Benchmark for full-Heusler Ni2VSn

Lattice constant a: expt.: 6.035 Å (diffraction); 6.04 Å (L2_1) | calculated: RPBE 6.117 Å; PBE+D3 5.973 Å; DFT-LDA 5.9 Å; vdW-DF-cx 5.981 Å; rVV10 6.082 Å; revPBE 6.101 Å; vdW-DF2 6.211 Å; rev-vdW-DF2 6.015 Å; revPBE+D3 5.947 Å; optB86b-vdW 6.008 Å; DFT (PBE) 6.046 Å; BEEF-vdW 6.091 Å; DFT (PBEsol) 5.962 Å; r2SCAN meta-GGA 6.018 Å
Volume: expt.: 13.74 Å³/atom (diffraction) | calculated: PBE+D3 13.32 Å³/atom; HSE06 hybrid DFT 13.81 Å³/atom; r2SCANh 13.64 Å³/atom; PET-OMat-S (machine-learned potential) 13.77 Å³/atom; PBE0 13.78 Å³/atom; DFT (PBE) 13.82 Å³/atom; AM05 13.24 Å³/atom; DFT (PBEsol) 13.25 Å³/atom; r2SCAN meta-GGA 13.62 Å³/atom; DFT-LDA 12.83 Å³/atom; rMS-RPBEl 13.68 Å³/atom; vdW-DF2 14.98 Å³/atom; rev-vdW-DF2 13.6 Å³/atom; optB88-vdW 13.81 Å³/atom